Calculations on LiY2Si2 (P4/mbm, #127) with PBEsol yield a calculated bandgap energy of 0.00 eV. Calculations on RbIn4Br5 (P4) with HSE06 yield a calculated bandgap energy of 2.34 eV. Calculations on TaBeB (Pmmm, #47) with r2SCAN yield a calculated bandgap energy of 0.00 eV. With r2SCAN+rVV10, we obtain for Sr5Tl4I2 (I4/mmm, #139) a calculated bandgap energy of 0.00 eV. With r2SCAN, we obtain for Zr6PbBi (Pm-3, #200) a calculated bandgap energy of 0.00 eV. With HSE06, we obtain for SnI4 (P-43m) a calculated bandgap energy of 1.43 eV. As measured, SnI4 (Pa-3) has an optical gap of 2.6 eV (film, UV-vis absorption). With r2SCAN, we obtain for LiSrF3 (Pm-3m) a calculated bandgap energy of 8.09 eV. With r2SCAN, we obtain for Ba5Tl2In3Sn (P-6m2, #187) a calculated bandgap energy of 0.00 eV. With r2SCAN+rVV10, we obtain for CsIF2 (R-3m, #166) a calculated bandgap energy of 3.05 eV. Calculations on CsSbS2 (C2/c, #15) with DD-RSH-CAM with spin-orbit coupling yield a calculated bandgap energy of 3.37 eV. Calculations on LiWSbO6 (Pbcn, #60) with HSE06 yield a calculated bandgap energy of 3.85 eV. Calculations on Rb2(NO2)Cl (Pmc21) with HSE06+D3 yield a calculated bandgap energy of 4.28 eV. With DD-r2SCANH, we obtain for beryllium titanate (BeTiO3) (Amm2, #38) a calculated bandgap energy of 5.62 eV. With r2SCAN+rVV10, we obtain for Sn3S2Br2 (C2/m, #12) a calculated bandgap energy of 1.03 eV. With HSE06, we obtain for LLF (LiLuF4) (I4/mcm, #140) a calculated bandgap energy of 9.52 eV. Experimentally, LiLuF4 (scheelite, I41/a) has a band gap of 11.0 eV. With HSE06, we obtain for InHfF7 (Amm2) a calculated bandgap energy of 7.18 eV.